Simulation summary

Task: estimate the DFT-PBE result for Zr3TiO8 [No. 21].
Answer: volume 13.8 A^3/atom

Q: What does DFT-PBEsol give for NaCl-type lanthanum monosulfide (2 GPa)?
A: The volume is 23.9 A^3/atom.
Measurements on LaS (Fm-3m) at ambient pressure find a volume of 24.24 Å³/atom (diffraction).

Q: What does DFT-PBEsol give for ZnAl2Se4 [Fd-3m]?
A: The volume is 21.0 A^3/atom.
Experimentally, ZnAl2Se4 (I-4) has a volume of 23.58 Å³/atom (diffraction).

Q: What does DFT-PBEsol give for zinc blende gallium nitride [No. 216]?
A: The volume is 11.4 A^3/atom.
As measured, GaN (P63mc) has a volume of 11.52 Å³/atom (diffraction).

Task: estimate the GFN1-xTB (tight binding) result for Si2GeSn [No. 115] (-2% biaxial strain parallel to (001)).
Answer: volume 24.5 A^3/atom

Q: What does DFT-PBE give for c-boron nitride (6 GPa)?
A: The volume is 5.9 A^3/atom.
In experiments on BN (F-43m) at ambient pressure, the volume is 5.91 Å³/atom (diffraction).

Task: estimate the PET-OMat-S (machine-learned potential) result for zinc blende SiGe [No. 216] (-0.5% biaxial strain parallel to (001)).
Answer: volume 21.8 A^3/atom

Q: What does DFT-r2SCAN give for NiCuRu [No. 156]?
A: The volume is 12.0 A^3/atom.

Task: estimate the DFT-r2SCAN result for antifluorite Rb2Se [Fm-3m] (+1.2% biaxial strain in the (001) plane).
Answer: volume 44.1 A^3/atom
In experiments on unstrained Rb2Se (Fm-3m), the volume is 42.97 Å³/atom (diffraction).

Q: What does DFT-PBE give for diamond-cubic germanium?
A: The volume is 23.9 A^3/atom.
Experiment gives it a volume of 22.64 Å³/atom (298 K, diffraction).

Task: estimate the DFT-PBEsol result for Al2PSb [No. 115] (+1.5% uniaxial strain parallel to [001]).
Answer: volume 24.6 A^3/atom

Q: What does PET-OMAD-S (machine-learned potential) give for LiBGeO4 [No. 82] (6 GPa)?
A: The volume is 9.5 A^3/atom.
When LiBGeO4 (I-4) at ambient pressure is measured, the volume is 9.99 Å³/atom (diffraction).

Q: What does bond-order (force field) give for zinc telluride (ZnTe) [No. 216] (-0.5% biaxial strain parallel to (111))?
A: The volume is 27.2 A^3/atom.
As measured, unstrained ZnTe (F-43m) has a volume of 28.22 Å³/atom (diffraction).

Q: What does PET-OMAD-S (machine-learned potential) give for lithium cyanamide (Li2CN2) [No. 139] (+1% uniaxial strain parallel to [001])?
A: The volume is 11.6 A^3/atom.
Experimentally, unstrained Li2CN2 (I4/mmm) has a volume of 11.78 Å³/atom (diffraction).

Q: What does DFT (LDA) give for chalcopyrite zinc tin arsenide?
A: The volume is 24.6 A^3/atom.
Experimentally, ZnSnAs2 (I-42d) has a volume of 25.04 Å³/atom (diffraction).

Q: What does DFT-PBEsol give for SnSi3 [P3m1] (-2% biaxial strain in the (0001) plane)?
A: The volume is 22.5 A^3/atom.

Q: What does DFT-PBEsol give for MgZnSSe [No. 156] (6 GPa)?
A: The volume is 20.7 A^3/atom.

Task: estimate the PET-MAD-S 1.6 (machine-learned potential) result for Al4P3As [No. 160].
Answer: volume 21.1 A^3/atom

Task: estimate the DFT-PBEsol result for galena (lead sulfide) [No. 225].
Answer: volume 25.7 A^3/atom
When PbS (Fm-3m) is measured, the volume is 25.91 Å³/atom (150 K, diffraction).

Q: What does DFT (LDA) give for CaAl2Si2-type BaMg2As2 [No. 164]?
A: The volume is 25.7 A^3/atom.

Task: estimate the DFT-PBEsol result for AgMo3 [No. 123].
Answer: volume 15.7 A^3/atom

Task: estimate the WC result for zinc blende boron phosphide [No. 216].
Answer: volume 11.6 A^3/atom
Experimentally, it has a volume of 11.77 Å³/atom (diffraction).

Task: estimate the PET-OMAD-S (machine-learned potential) result for Sr4H4BrCl3 [No. 107].
Answer: volume 19.3 A^3/atom

Q: What does PET-OMAD-S (machine-learned potential) give for Ti2TaC2N [No. 164]?
A: The volume is 10.1 A^3/atom.

Q: What does DFT-PBEsol give for TiAu2In [No. 225]?
A: The volume is 17.6 A^3/atom.
As measured, it has a volume of 17.38 Å³/atom (diffraction).

Task: estimate the EAM (force field) result for β-cobalt aluminide (+2% uniaxial strain parallel to [001]).
Answer: volume 11.0 A^3/atom

Q: What does rev-vdW-DF2 give for A15 Nb3In?
A: The volume is 18.8 A^3/atom.
Experimentally, it has a volume of 18.64 Å³/atom (diffraction).

Task: estimate the SCAN result for Cu3Au-type TaIr3.
Answer: volume 14.3 A^3/atom
Experiment gives it a volume of 14.67 Å³/atom (diffraction).

Q: What does DFT-PBE give for Zr2As2S [P-3m1]?
A: The volume is 24.1 A^3/atom.

Q: What does PET-OMAD-S+D3(BJ) (machine-learned potential) give for BAl2As2Sb [I-4m2]?
A: The volume is 20.8 A^3/atom.

Task: estimate the RPBE result for NiAl2 [No. 164].
Answer: volume 14.2 A^3/atom

Q: What does DFT-PBEsol give for 2H-SiC [P63mc] (+3% biaxial strain in the (0001) plane)?
A: The volume is 10.9 A^3/atom.
In experiments on unstrained SiC (P63mc), the volume is 10.34 Å³/atom (diffraction).